Formula  Symmetry  Case  Functional  Remark  Result  measured
Ag3 V2 Zn1  P4/mmm, tetragonal  -  PBEsol  not the ground state; doubtful  volume 14.9 Å³/atom  -
2H-WSe2  -  -  rVV10  -  lowest optical phonon at the zone centre (negative if imaginary) 20.92 cm⁻¹; mean lattice thermal conductivity at 300 K 30.92 W/(m K); lattice thermal conductivity across the c axis at 300 K 44.99 W/(m K); mean lattice thermal conductivity at 300 K with a single isotope of each element 33.05 W/(m K)  thermal conductivity 2 W/(m K) (along c, bulk), thermal conductivity 40 W/(m K) (in the basal plane, 295 K, time-domain thermoreflectance)
Cd1 Mg2 Te3  Imm2, orthorhombic  -  PBEsol  -  mean electronic relative permittivity 6.437; long-wavelength refractive index (mean over directions) 2.537  -
Mo2 Pt1 Ti3  P4/mmm, tetragonal  pressurized to 2 GPa  PET-OMat-S (machine-learned potential)  -  volume 15.6 Å³/atom  -
Hf1 Se2 Te2 Ti1  P2/m, monoclinic  -  HSE06+D3(BJ)  -  bulk modulus 38 GPa  -
Al4 Hf1 V2  I4/mmm, tetragonal  in the unit cell of HfV2Ga4  HSE03+SOC  -  density of states within about 0.2 eV of the Fermi level 0.315 states/eV per atom  -
LuAgSSe  R-3m  -  r2SCAN+SOC  -  volume 22.4 Å³/atom  -
Cu2Bi2O2SSe  P4mm  +1.2% uniaxial strain along [001]  rVV10  -  lowest optical phonon at the zone centre (negative if imaginary) 41.56 cm⁻¹  -
SrLa2Ga3  P4/mmm  -  PBEsol  -  lowest optical phonon at the zone centre (negative if imaginary) 53.62 cm⁻¹  -
ZrTaNbRu3  P4mm  -  HSE12  -  calculated band gap 0.00 eV  -
K3 Na1 O10 S4  Pm, monoclinic  -  PBEsol  doubtful  hole mass (harmonic mean over directions) 7.910 m_e  -
Na3InCl6  R-3  -  PBEsol  -  bulk modulus 22 GPa  -
Hf2 O1  Pnnm, orthorhombic  -  PBEsol  -  phonon-limited resistivity at 300 K 28.0 μΩ cm  -
Co4 Sc1 Ti1  F-43m, cubic  -  r2SCAN  -  density of states within about 0.2 eV of the Fermi level 1.052 states/eV per atom; Drude plasma energy (mean over directions) 3.212 eV; resistivity times mean free path, ρλ (mean over directions) 10.99 10⁻¹⁶ Ω m²  -
Ge2 Hf1 Nb2 Ti1  I4mm, tetragonal  -  PBEsol  -  energy of formation -0.62 eV/atom  -
Mg2Zn3SSe4  R3m  +0.8% biaxial strain in the (10-10) plane  PBE0  -  volume 23.9 Å³/atom  -
F1 I1 O2  Cc, monoclinic  biaxial ε∥ = +1%, (010) plane  rVV10  -  volume 16.1 Å³/atom  -
Pb1 S1 Se1 Sn1  R3m, rhombohedral  biaxial ε∥ = +1.6%, (0001) plane  PBE0-1/3  -  volume 27.6 Å³/atom  -
Bi12SnO20  I23  -  HSE06  -  calculated smallest direct gap 4.060 eV; hole mass (harmonic mean over directions) 0.963 m_e; shear modulus (Hill average) 31.18 GPa; Young's modulus (Hill average) 78.92 GPa; elastic constant C11 119.7 GPa; elastic constant C12 24.35 GPa  -
Cu2 La1 Mg1 Zn2  P-3m1, trigonal  -  rev-vdW-DF2  -  calculated band gap 0.00 eV  -
Hf2 Ru1  P4/mmm, tetragonal  -  MS0  -  energy of formation -0.56 eV/atom  -
Ba2 S4 Sn1  Ama2, orthorhombic  -  r2SCAN+D3(BJ)  -  mean electron mass 0.58 m_e  -
C1 In1 Zr2  R3m, rhombohedral  -  r2SCAN+rVV10  -  volume 18.2 Å³/atom  -
chalcopyrite CuGaS2  -  -  HSE06  -  volume 19.0 Å³/atom  volume 18.75 Å³/atom (diffraction)
Ir2In2Al  C2/m  -  PBEsol  -  volume 17.5 Å³/atom  -
Br2 Cd1 Cl2 K2  C2/m, monoclinic  -  r2SCAN  doubtful: the cell and its end members may not have kept one structure  energy of mixing from K2CdBr4 and K2CdCl4 in the C2/m structure 4.190 meV/atom  -
Cu2 O3 Si1  Imm2, orthorhombic  -  MS2  -  density of states within about 0.2 eV of the Fermi level 0.300 states/eV per atom  -
Ag1 Pt1 Y2  Fm-3m, cubic  -  LDA  -  volume 20.9 Å³/atom  -
A15 V3Au  -  biaxial ε∥ = -1.2%, (001) plane  r2SCAN  doubtful: the average over energy may be far from the value at the Fermi level itself, and can even change the other way  density of states within about 0.2 eV of the Fermi level 1.612 states/eV per atom  -
Ge3 Hg4 Si1 Te4  P3m1, trigonal  biaxial ε∥ = -2.25%, (0001) plane  PET-OMat-S (machine-learned potential)  -  lowest optical phonon at the zone centre (negative if imaginary) 32.73 cm⁻¹  -
Ag2B2TeS2Se  C2  +1.2% biaxial strain in the (001) plane  r2SCAN  -  energy relative to the unstrained cell 1.712 meV/atom; mean in-plane stress, positive in tension 1.219 GPa  -
LuCo2Ge2  I4/mmm  +1.5% uniaxial strain along [001]  SCAN  -  density of states within about 0.2 eV of the Fermi level 0.383 states/eV per atom  -